Computed values

* CuAu3 [Pm-3m, no. 221], +2% biaxial strain parallel to (110), zero out-of-plane strain: DFT (r2SCAN) (remark: without LO-TO splitting) top optical phonon 143 cm⁻¹
* ZrRb2Cl2I4 [C2/m, no. 12], +1.5% biaxial strain parallel to (001), zero out-of-plane strain: PET-OMAD-S (machine-learned potential) (remark: without LO-TO splitting) top optical phonon 307 cm⁻¹
* CuSn2 [Fm-3m]: SevenNet-0 (machine-learned potential) (remark: without LO-TO splitting) top optical phonon 114 cm⁻¹
* zircon-type ZrSiO4, (110) biaxial strain, ε = +2%: DFT (r2SCAN) (remark: without LO-TO splitting) top optical phonon 984 cm⁻¹ [measured: unstrained ZrSiO4 (zircon, tetragonal, I41/amd): highest zone-centre phonon 1008 cm⁻¹ (Raman spectroscopy)]
* Mo3Sn [P4/mmm]: DFT (PBEsol) (remark: without LO-TO splitting) top optical phonon 254 cm⁻¹
* MnPd2In [Fm-3m]: DFT (PBEsol) (remark: without LO-TO splitting) top optical phonon 189 cm⁻¹
* Tl2Au2I3Br5 [P1, no. 1], (001) biaxial strain, ε = +3%: rVV10 (remark: without LO-TO splitting) top optical phonon 216 cm⁻¹
* Ga3AlPAs3 [Pmm2]: DFT (PBEsol) (remark: without LO-TO splitting) top optical phonon 414 cm⁻¹
* Co2NiAl3 [P4/mmm], on the lattice of Co2PtAl3: DFT (PBEsol) (remark: without LO-TO splitting) top optical phonon 334 cm⁻¹
* 1T-HfSe2 [P-3m1, no. 164], under +3% shear between [1-100] and [0001]: rVV10 (remark: without LO-TO splitting) top optical phonon 206 cm⁻¹
* W2VNb [F-43m, no. 216]: DFT (PBEsol) (remark: without LO-TO splitting) top optical phonon 276 cm⁻¹
* Au2ZrLaGe2 [P-3m1, no. 164]: DFT (PBEsol) (remark: without LO-TO splitting) top optical phonon 202 cm⁻¹